TiB4 (space group Immm)
functional: r²SCAN
second-highest principal plasma energy divided by the highest: 0.94
planar-surface αs: 48 %
luminous transmittance in daylight (10 nm film): 26 %
plasmonic FOM (−Re ε/Im ε) at 350 nm: 0.05
spectral reflectance at 350 nm: 41 %
difference in %R between polarizations (λ = 350 nm): 22 points

LiVO3 (space group R3c)
functional: r²SCAN
piezoelectric d coefficient for hydrostatic loading: 8.9 pC/N
lowest principal piezoelectric d coefficient (E ∥ polar axis): 0.2 pC/N
max. piezoelectric shear coefficient d_shear: 190.4 pC/N
maximum thickness-shear electromechanical coupling coefficient k²: 71.9 %

ScZr4C4O (space group I4/m)
functional: r²SCAN
bulk modulus B: 217 GPa

Gd2Ni2O7 (space group Fd-3m), gap: HSE06, wavelength: 589, thickness: 500
functional: r2SCAN with independent particles and HSE06's gap, at long wavelengths
independent-particle refractive index in the long-wavelength limit: 3.10
Δn(ω→0) in the IPA: 0.001

Y8Pt8O27 (space group C2), temperature: 300, grain: 50
functional: r²SCAN
phonon thermal conductivity κph in the direction where it is highest, from the Boltzmann equation with r2SCAN at room temperature: 15.32 W/(m K)
κL (avg., isotopically pure, 300 K, r2SCAN-BTE): 14.47 W/(m K)
proportion of heat-carrying phonon scattering due to four-phonon interactions in an r2SCAN BTE calculation at room temperature: 3.3 %
phonon MFP at 50% of cumulative κL at room temperature from the Boltzmann transport equation with r2SCAN: 237.1 nm
r2SCAN phonon thermal conductivity in the a direction at room temperature from Boltzmann transport theory: 14.23 W/(m K)
b-axis lattice thermal conductivity at room temperature from the Boltzmann transport equation with r2SCAN: 15.12 W/(m K)

LiYAlB6 (012) surface (space group Pmma)
functional: r²SCAN
surface energy σ: 1.8 J m-2

CaPt3Si (space group P4mm)
functional: r²SCAN
total magnetic moment per atom: 0.0 μB/atom

InAlS2 (space group I4/mcm)
functional: r2SCAN+rVV10
theoretical smallest direct gap: 0.32 eV

LaMg5Sb9Se9S11 (space group P1)
functional: r²SCAN
cell volume per atom: 28 Å^3/atom

BaZn2Sb2 (space group Pnma), (011) surface
functional: r2SCAN+rVV10
surface energy σ: 0.7 J m-2

ErCl3 (space group Fddd)
functional: r2SCAN+rVV10
remark: 4f moments left out
total magnetic moment per atom: 0.0 μB/atom

ScZrTi (space group P-6m2)
functional: r2SCAN+rVV10, from the Fermi surface
mean plasma frequency: 2.81 eV

NpB12 (space group Fm-3m)
functional: Meep, on r2SCAN
365 nm extinction ratio as a wire-grid polarizer: 25.4 dB
transmission of the wire grid at 365 nm: 65 %

BeGeB2P4 (space group I-4)
functional: r²SCAN
total magnetic moment per atom: 0.0 μB/atom

Ti2Ru3Ge (space group P-3m1)
functional: r²SCAN
formation energy per atom: -0.8 eV atom⁻¹

MoN (space group P-6m2)
functional: r²SCAN
cell volume per atom: 10 Å^3/atom
measured: MoN (P63mc): volume = 10.01 Å³/atom (diffraction)